DFT results

Compound  Symmetry  System  Method  Remark  Result  experimental value
Co4Pt  Immm  -  GGA-PBEsol  without LO-TO splitting  maximum zone-center phonon frequency (no LO-TO splitting) 258 cm^-1  -
Ba2RuAlO6  Fm-3m  -  HSE  not the ground state  ΔE$_{f}$ -2.33 eV atom⁻¹  -
ordered In$_{0.5}$Ga$_{0.5}$N  R3m, #160  +1% isotropic strain within the (0001) plane  PBEsol on HSE06 bands+SOC  -  directionally averaged electron mobility at 300 K 3105 cm2/V·s; average in-plane electron mobility at 300 K (strain plane) 3108 cm2/V·s; electron mobility μ$_{⊥}$ (perpendicular to the strained plane, T = 300 K) 3099 cm2/V·s; isotropically averaged hole mobility (T = 300 K) 87.63 cm2/V·s; μ$_{p}$ (∥ strained plane, avg., 300 K) 113.5 cm2/V·s; μ$_{h}$ (300 K, perpendicular to the strained plane) 35.93 cm2/V·s  -
Ti$_{4}$PdAu  Cmmm, #65  -  HSE  -  computed electronic band gap 0.00 eV  -
ZrSn$_{2}$S$_{4}$Se$_{2}$  Cm, #8  +0.75% isotropic strain within the (010) plane  r2SCAN+D3(BJ)  without LO-TO splitting  maximum zone-center phonon frequency (no LO-TO splitting) 326 cm^-1  -
Hf2S3Te  P3m1  -  rVV10  -  ΔE$_{f}$ -1.45 eV atom⁻¹  -
MgY4Se7  Cm  -  r²SCAN  without LO-TO splitting  maximum zone-center phonon frequency (no LO-TO splitting) 244 cm^-1  -
InAl4N5  R-3m  +0.8% biaxial strain in the (0001) plane  HSE  -  computed electronic band gap 4.14 eV  Al0.8In0.2N (alloy, P63mc): band gap = 4.24 eV (film, along c, 300 K, spectroscopic ellipsometry)
Fr$_{2}$Na$_{3}$ICl$_{4}$  Cm, #8  -  r²SCAN  -  B$_{0}$ 15 GPa  -
SbB3O6  C2  -  PET-OMAD-S (machine-learned potential)  -  B$_{0}$ 58 GPa  -
ZrSnS2Te2  P3m1  +0.75% uniaxial strain along [11-20]  rVV10  without LO-TO splitting  maximum zone-center phonon frequency (no LO-TO splitting) 281 cm^-1  -
Ti$_{2}$RhZn  Fm$\bar{3}$m, #225  -  GGA-PBEsol  -  ΔE$_{f}$ -0.42 eV atom⁻¹  -
W$_{2}$PbP  Cmm2, #35  -  GGA-PBEsol  -  computed electronic band gap 0.00 eV  -
YZn$_{2}$Ge  Amm2, #38  -  GGA-PBEsol  -  density of states within about 0.2 eV of the Fermi energy 0.347 states/eV per atom  -
Pd3Si  Pm-3m  -  HSE  without LO-TO splitting  maximum zone-center phonon frequency (no LO-TO splitting) 245 cm^-1  -
ScInSe2  P63/mmc  -2% biaxial strain in the (0001) plane  HSE  -  computed electronic band gap 0.54 eV  -
CoGaGe  F$\bar{4}$3m, #216  -  r²SCAN  -  electron-phonon resistivity at 300 K 21.8 micro-ohm cm  -
BaNi$_{2}$Sn$_{2}$O$_{7}$  I4/mmm, #139  -  r²SCAN  not the ground state  net spin moment 0.33 μB per atom  -
ordered Ga$_{0.5}$Al$_{0.5}$As$_{0.5}$Sb$_{0.5}$  Pmc2$_{1}$, #26  +1% isotropic strain within the (100) plane  PBEsol+D3(BJ)  -  computed electronic band gap 0.21 eV  -
VTiCN  R3m, #160  under 7.5 GPa  r2SCAN+rVV10  -  mean atomic volume 9.0 Å3/atom  -
IrRh  Pmmn, #59  -  HSE  -  computed electronic band gap 0.00 eV  -
Li$_{5}$AgCu$_{4}$  Cmmm, #65  -  r²SCAN  -  density of states within about 0.2 eV of the Fermi energy 0.300 states/eV per atom  -
InGa4Sb5  R3m  at 6 GPa  r²SCAN  -  lattice parameter along the a axis 4.256 Å; lattice constant c 52.33 Å; density ρ 6.084 g/cm3; ⟨d$_{NN}$⟩ 2.589 Å; shortest Ga nearest-neighbour distance 2.566 Å; longest Ga–neighbour distance in the first coordination sphere 2.594 Å  -
Y2RuSi  Amm2  -  r²SCAN  -  density ρ 5.816 g/cm3; ⟨d$_{NN}$⟩ 2.694 Å; lattice parameter along the a axis 3.796 Å; b-axis length 4.259 Å; lattice constant c 10.84 Å; average distance from the Ru site to its 2 nearest neighbors 2.434 Å  -
Ag$_{3}$In$_{2}$GaO$_{6}$  C2/m, #12  -  GGA-PBEsol  without LO-TO splitting  maximum zone-center phonon frequency (no LO-TO splitting) 618 cm^-1  -
KBaSF  P4/nmm, #129  -  GGA-PBEsol  -  Debye temperature from elastic wave velocities 228.6 K  -
CaCu$_{2}$SiAs  I4mm, #107  -  PET-OMat-S (machine-learned potential)  -  ΔE$_{f}$ -0.48 eV atom⁻¹  -
BaCa$_{2}$Sb$_{2}$  P$\bar{3}$m1, #164  -  r²SCAN  -  average electron effective mass 0.54 m₀  -
Ba3SrH6Br2  Cm  -  WC  -  computed electronic band gap 2.04 eV  -
caesium lead bromide  R$\bar{3}$c, #167  +3% isotropic strain within the (0001) plane  MACE-MPA-0+D3(BJ) (machine-learned potential)  -  lowest optical-branch frequency at the BZ center (negative for an imaginary mode) 12.76 cm^-1  -
ordered In$_{0.5}$Al$_{0.5}$Au  P4/mmm, #123  -  DFT-LDA  -  density of states within about 0.2 eV of the Fermi energy 0.353 states/eV per atom; average Fermi velocity 10.86 10⁵ m/s  -
TiPd$_{7}$  Fm$\bar{3}$m, #225  +3% isotropic strain within the (001) plane  r²SCAN  -  mean atomic volume 15.1 Å3/atom  -